First-principles data

CuAlSi2As4 (P-42c)
functional: HSE06 hybrid DFT
lattice thermal conductivity along a at 300 K by the Boltzmann equation in HSE06: 28.02 W/(m K)
lattice thermal conductivity along b at 300 K by the Boltzmann equation in HSE06: 28.02 W/(m K)
lattice thermal conductivity along c at 300 K by the Boltzmann equation in HSE06: 25.08 W/(m K)
free path beyond which half of the heat is carried at 300 K by the Boltzmann equation in HSE06: 352.9 nm
mean lattice thermal conductivity with one isotope of each element at 300 K by the Boltzmann equation in HSE06: 27.44 W/(m K)
share of the heat-carrying phonons' scattering that is by four-phonon collisions at 300 K by the Boltzmann equation in HSE06: 11.8 %

InGa$_5$N$_6$ (R3, No. 146)
functional: HSE06 hybrid DFT
lattice thermal conductivity along a at 300 K by the Boltzmann equation in HSE06: 89.02 W/(m K)
lattice thermal conductivity along b at 300 K by the Boltzmann equation in HSE06: 89.02 W/(m K)
lattice thermal conductivity along c at 300 K by the Boltzmann equation in HSE06: 84.09 W/(m K)
free path beyond which half of the heat is carried at 300 K by the Boltzmann equation in HSE06: 512.0 nm
mean lattice thermal conductivity with one isotope of each element at 300 K by the Boltzmann equation in HSE06: 95.61 W/(m K)
share of the heat-carrying phonons' scattering that is by four-phonon collisions at 300 K by the Boltzmann equation in HSE06: 3.6 %

NdLuSc$_2$O$_6$ (Pmn2$_1$, No. 31)
functional: HSE06 hybrid DFT
lattice thermal conductivity along a at 300 K by the Boltzmann equation in HSE06: 3.11 W/(m K)
lattice thermal conductivity along b at 300 K by the Boltzmann equation in HSE06: 3.46 W/(m K)
lattice thermal conductivity along c at 300 K by the Boltzmann equation in HSE06: 3.92 W/(m K)
free path beyond which half of the heat is carried at 300 K by the Boltzmann equation in HSE06: 54.1 nm
mean lattice thermal conductivity with one isotope of each element at 300 K by the Boltzmann equation in HSE06: 3.51 W/(m K)
share of the heat-carrying phonons' scattering that is by four-phonon collisions at 300 K by the Boltzmann equation in HSE06: 11.0 %

cesium tantalate (P2$_1$/c, No. 14)
functional: HSE06 hybrid DFT
lattice thermal conductivity along a at 300 K by the Boltzmann equation in HSE06: 1.35 W/(m K)
lattice thermal conductivity along b at 300 K by the Boltzmann equation in HSE06: 0.52 W/(m K)
lattice thermal conductivity along c at 300 K by the Boltzmann equation in HSE06: 0.44 W/(m K)
free path beyond which half of the heat is carried at 300 K by the Boltzmann equation in HSE06: 3.1 nm
mean lattice thermal conductivity with one isotope of each element at 300 K by the Boltzmann equation in HSE06: 0.77 W/(m K)
share of the heat-carrying phonons' scattering that is by four-phonon collisions at 300 K by the Boltzmann equation in HSE06: 11.3 %

GaAl$_3$N$_4$ (Pmn2$_1$, No. 31)
functional: HSE06 hybrid DFT
lattice thermal conductivity along a at 300 K by the Boltzmann equation in HSE06: 122.72 W/(m K)
lattice thermal conductivity along b at 300 K by the Boltzmann equation in HSE06: 110.36 W/(m K)
lattice thermal conductivity along c at 300 K by the Boltzmann equation in HSE06: 125.35 W/(m K)
free path beyond which half of the heat is carried at 300 K by the Boltzmann equation in HSE06: 545.7 nm
mean lattice thermal conductivity with one isotope of each element at 300 K by the Boltzmann equation in HSE06: 123.95 W/(m K)
share of the heat-carrying phonons' scattering that is by four-phonon collisions at 300 K by the Boltzmann equation in HSE06: 2.0 %

SnGe$_2$Si (I$\bar{4}$2d, No. 122)
functional: HSE06 hybrid DFT
lattice thermal conductivity along a at 300 K by the Boltzmann equation in HSE06: 31.46 W/(m K)
lattice thermal conductivity along b at 300 K by the Boltzmann equation in HSE06: 31.46 W/(m K)
lattice thermal conductivity along c at 300 K by the Boltzmann equation in HSE06: 27.20 W/(m K)
free path beyond which half of the heat is carried at 300 K by the Boltzmann equation in HSE06: 450.1 nm
mean lattice thermal conductivity with one isotope of each element at 300 K by the Boltzmann equation in HSE06: 34.40 W/(m K)
share of the heat-carrying phonons' scattering that is by four-phonon collisions at 300 K by the Boltzmann equation in HSE06: 8.0 %

HfZr$_3$O$_8$ (P1, No. 1)
functional: HSE06 hybrid DFT
lattice thermal conductivity along a at 300 K by the Boltzmann equation in HSE06: 7.79 W/(m K)
lattice thermal conductivity along b at 300 K by the Boltzmann equation in HSE06: 8.83 W/(m K)
lattice thermal conductivity along c at 300 K by the Boltzmann equation in HSE06: 7.59 W/(m K)
free path beyond which half of the heat is carried at 300 K by the Boltzmann equation in HSE06: 42.3 nm
mean lattice thermal conductivity with one isotope of each element at 300 K by the Boltzmann equation in HSE06: 8.12 W/(m K)
share of the heat-carrying phonons' scattering that is by four-phonon collisions at 300 K by the Boltzmann equation in HSE06: 2.0 %

BaSr3Ti4O12 (I4mm)
functional: HSE06 hybrid DFT
lattice thermal conductivity along a at 300 K by the Boltzmann equation in HSE06: 4.79 W/(m K)
lattice thermal conductivity along b at 300 K by the Boltzmann equation in HSE06: 4.79 W/(m K)
lattice thermal conductivity along c at 300 K by the Boltzmann equation in HSE06: 2.96 W/(m K)
free path beyond which half of the heat is carried at 300 K by the Boltzmann equation in HSE06: 1.9 nm
mean lattice thermal conductivity with one isotope of each element at 300 K by the Boltzmann equation in HSE06: 4.18 W/(m K)
share of the heat-carrying phonons' scattering that is by four-phonon collisions at 300 K by the Boltzmann equation in HSE06: 19.6 %

MgHfF$_6$ (Fm$\bar{3}$m, No. 225)
functional: HSE06 hybrid DFT
lattice thermal conductivity along a at 300 K by the Boltzmann equation in HSE06: 3.75 W/(m K)
lattice thermal conductivity along b at 300 K by the Boltzmann equation in HSE06: 3.75 W/(m K)
lattice thermal conductivity along c at 300 K by the Boltzmann equation in HSE06: 3.75 W/(m K)
free path beyond which half of the heat is carried at 300 K by the Boltzmann equation in HSE06: 5.5 nm
mean lattice thermal conductivity with one isotope of each element at 300 K by the Boltzmann equation in HSE06: 3.77 W/(m K)
share of the heat-carrying phonons' scattering that is by four-phonon collisions at 300 K by the Boltzmann equation in HSE06: 26.9 %

SrCuF$_4$ (I4/mcm, No. 140)
functional: HSE06 hybrid DFT
remark: without scattering by spins
lattice thermal conductivity along a at 300 K by the Boltzmann equation in HSE06: 3.49 W/(m K)
lattice thermal conductivity along b at 300 K by the Boltzmann equation in HSE06: 3.49 W/(m K)
lattice thermal conductivity along c at 300 K by the Boltzmann equation in HSE06: 3.64 W/(m K)
mean lattice thermal conductivity with one isotope of each element at 300 K by the Boltzmann equation in HSE06: 3.54 W/(m K)
lattice thermal conductivity in its best direction at 300 K by the Boltzmann equation in HSE06: 3.64 W/(m K)

LiYF4 (I41/a)
functional: HSE06 hybrid DFT
lattice thermal conductivity along a at 300 K by the Boltzmann equation in HSE06: 4.81 W/(m K)
lattice thermal conductivity along b at 300 K by the Boltzmann equation in HSE06: 4.81 W/(m K)
lattice thermal conductivity along c at 300 K by the Boltzmann equation in HSE06: 6.21 W/(m K)
free path beyond which half of the heat is carried at 300 K by the Boltzmann equation in HSE06: 27.0 nm
mean lattice thermal conductivity with one isotope of each element at 300 K by the Boltzmann equation in HSE06: 5.29 W/(m K)
share of the heat-carrying phonons' scattering that is by four-phonon collisions at 300 K by the Boltzmann equation in HSE06: 7.0 %
measured: thermal conductivity = 7.2 W/(m K) (single crystal, in the basal plane), thermal conductivity = 7.2 W/(m K) (along c, 300 K)

In$_2$HfO$_5$ (Pnma, No. 62)
functional: HSE06 hybrid DFT
lattice thermal conductivity along a at 300 K by the Boltzmann equation in HSE06: 2.90 W/(m K)
lattice thermal conductivity along b at 300 K by the Boltzmann equation in HSE06: 2.70 W/(m K)
lattice thermal conductivity along c at 300 K by the Boltzmann equation in HSE06: 2.05 W/(m K)
free path beyond which half of the heat is carried at 300 K by the Boltzmann equation in HSE06: 15.0 nm
mean lattice thermal conductivity with one isotope of each element at 300 K by the Boltzmann equation in HSE06: 2.56 W/(m K)
share of the heat-carrying phonons' scattering that is by four-phonon collisions at 300 K by the Boltzmann equation in HSE06: 8.3 %

CaSiTeO6 (P-6c2)
functional: HSE06 hybrid DFT
lattice thermal conductivity along a at 300 K by the Boltzmann equation in HSE06: 21.89 W/(m K)
lattice thermal conductivity along b at 300 K by the Boltzmann equation in HSE06: 21.89 W/(m K)
lattice thermal conductivity along c at 300 K by the Boltzmann equation in HSE06: 7.30 W/(m K)
free path beyond which half of the heat is carried at 300 K by the Boltzmann equation in HSE06: 74.4 nm
mean lattice thermal conductivity with one isotope of each element at 300 K by the Boltzmann equation in HSE06: 17.43 W/(m K)
share of the heat-carrying phonons' scattering that is by four-phonon collisions at 300 K by the Boltzmann equation in HSE06: 3.4 %

CuAuSe$_3$S (P2$_1$/m, No. 11)
functional: HSE06 hybrid DFT
lattice thermal conductivity along a at 300 K by the Boltzmann equation in HSE06: 1.69 W/(m K)
lattice thermal conductivity along b at 300 K by the Boltzmann equation in HSE06: 4.18 W/(m K)
lattice thermal conductivity along c at 300 K by the Boltzmann equation in HSE06: 4.56 W/(m K)
free path beyond which half of the heat is carried at 300 K by the Boltzmann equation in HSE06: 55.9 nm
mean lattice thermal conductivity with one isotope of each element at 300 K by the Boltzmann equation in HSE06: 3.55 W/(m K)
share of the heat-carrying phonons' scattering that is by four-phonon collisions at 300 K by the Boltzmann equation in HSE06: 8.2 %

CaFeSn(PO4)3 (R3c)
functional: HSE06 hybrid DFT
remark: without scattering by spins
lattice thermal conductivity along a at 300 K by the Boltzmann equation in HSE06: 2.57 W/(m K)
lattice thermal conductivity along b at 300 K by the Boltzmann equation in HSE06: 2.57 W/(m K)
lattice thermal conductivity along c at 300 K by the Boltzmann equation in HSE06: 2.17 W/(m K)
mean lattice thermal conductivity with one isotope of each element at 300 K by the Boltzmann equation in HSE06: 2.44 W/(m K)
lattice thermal conductivity in its best direction at 300 K by the Boltzmann equation in HSE06: 2.57 W/(m K)

CuInSeS (I212121)
functional: HSE06 hybrid DFT
lattice thermal conductivity along a at 300 K by the Boltzmann equation in HSE06: 5.77 W/(m K)
lattice thermal conductivity along b at 300 K by the Boltzmann equation in HSE06: 5.46 W/(m K)
lattice thermal conductivity along c at 300 K by the Boltzmann equation in HSE06: 5.54 W/(m K)
free path beyond which half of the heat is carried at 300 K by the Boltzmann equation in HSE06: 191.5 nm
mean lattice thermal conductivity with one isotope of each element at 300 K by the Boltzmann equation in HSE06: 5.61 W/(m K)
share of the heat-carrying phonons' scattering that is by four-phonon collisions in HSE06 at 300 K: 18 %